revTPSS predicts that InGa3N2As2 (P3m1) (remark: doubtful: it includes the strain energy of another functional's geometry) has a formation energy from the elements of 0.04 eV/atom. DFT-PBEsol gives Pd2V2Hf (Cmcm) a density of states within about 0.4 eV of the Fermi energy of 0.937 states/eV per atom, a Hill shear modulus of 42.27 GPa, a Hill-averaged Young's modulus of 117.3 GPa, an ω_max(Γ) of the simulation cell of 268.1 cm⁻¹, a ΔH_mix relative to V3Pd2 (I4/mmm) and Hf3Pd2 (I4/mmm) of 42.85 meV per atom and an isotropic Poisson ratio (VRH) of 0.388. DFT-PBEsol predicts that AlAu2NaF6 (R-3) (remark: doubtful) has a hole effective mass mh* harmonically averaged over directions of 4.634 mₑ. PET-OMat-S (machine-learned potential) predicts that HfZr4 (I4/m) has a formation energy from the elements of 0.04 eV/atom. r2SCAN+rVV10 gives SnCuSeS2 (C2/m) a lowest q = 0 optical phonon frequency ν_opt (minus sign if imaginary) of 41.82 cm⁻¹. DFT (r2SCAN) predicts that CaIn2SnO6 (R3) (+0.75% biaxial strain in the (10-10) plane) has a length of lattice vector c of 14.85 Å, a theoretical density of 6.129 g/cm3, an avg. NN distance rNN of 2.114 Å, a shortest center-to-vertex distance in the In coordination polyhedron of 2.111 Å, a longest In bond length in the first coordination shell of 2.296 Å and an ε⊥ (normal to the (10-10) plane) of -0.667 %. DFT-PBEsol gives Cs2Rb2MgCd3P4 (Fmm2) a volume of 27.6 Å3/atom. DFT (r2SCAN) predicts that ordered Sr0.75Ca0.25O2 (P2) (remark: doubtful) has a hole effective mass mh* harmonically averaged over directions of 1.791 mₑ. DFT-PBEsol predicts that Li2SiTe3 (Cc) has a formation energy from the elements of -0.50 eV/atom. RPA@r2SCAN predicts that AgAu (P-3m1) has a formation energy from the elements of -0.02 eV/atom. As measured, Ag0.5Au0.5 (alloy, Fm-3m) has a formation enthalpy of -0.95 kcal/mol (solid solution). hybrid DFT (HSE06) predicts that ordered Sr0.75Ca0.25O (Pm-3m) (+1% uniaxial deformation along [001], cell otherwise fixed) has a computed band-gap energy of 4.82 eV. hybrid DFT (HSE06) gives Ga3NP2 (C222) a computed band-gap energy of 0.93 eV. rVV10 gives ordered Sn0.5Ge0.5O (P4mm) (under biaxial strain of -4.5% in the (001) plane) a lattice parameter a of 3.606 Å, a length of lattice vector c of 4.890 Å, a theoretical density of 5.831 g/cm3, an avg. NN distance rNN of 2.115 Å, a shortest center-to-vertex distance in the Sn coordination polyhedron of 2.215 Å and a longest Sn bond length in the first coordination shell of 2.215 Å. DFT-PBEsol gives ordered CuGa0.5Al1.5 (P-4m2) a formation energy from the elements of -0.17 eV/atom. hybrid DFT (HSE06) predicts that In2CdAu9 (P-3m1) has a K0 of 125 GPa. PET-MAD-S 1.6 (machine-learned potential) gives Bi2O2Se (I4/mmm) (under biaxial strain of -3% in the (110) plane) a volume of 17.8 Å3/atom. In the lab, unstrained Bi2O2Se (I4/mmm) shows a volume of 18.49 Å³/atom (diffraction). hybrid DFT (HSE06) predicts that MgMoCl6 (R-3) (remark: doubtful) has a computed band-gap energy of 1.20 eV. SevenNet-0 (machine-learned potential) gives ordered Sn0.25Si0.375Ge0.375 (Pm) (remark: without LO-TO splitting) a highest optical phonon frequency at Γ of 341 cm⁻¹. hybrid DFT (HSE06) gives RuNbZrC (P-6m2) a density of states within about 0.2 eV of the Fermi energy of 0.482 states/eV per atom. r2SCAN+rVV10 gives antifluorite Mg2Si (-1.2% [001] uniaxial strain) a strain energy per atom of 1.170 meV per atom and a longitudinal stress in uniaxial tension (+) or compression (−) of -1.489 GPa. DFT-PBEsol gives HgNaCsS2 (I-4m2) (remark: without LO-TO splitting) a highest optical phonon frequency at Γ of 276 cm⁻¹. Hartree-Fock predicts that ordered Sn0.25Si0.75 (Cmcm) has a computed band-gap energy of 5.95 eV. mBEEF gives Ta2V3Ge (R-3m) a density of states within about 0.2 eV of the Fermi energy of 0.915 states/eV per atom. DFT (r2SCAN) predicts that AgCs3Te (P6_3/m) (-1.5% uniaxial deformation along [0001], cell otherwise fixed) (remark: doubtful) has a density of states within about 0.2 eV of the Fermi energy of 0.347 states/eV per atom.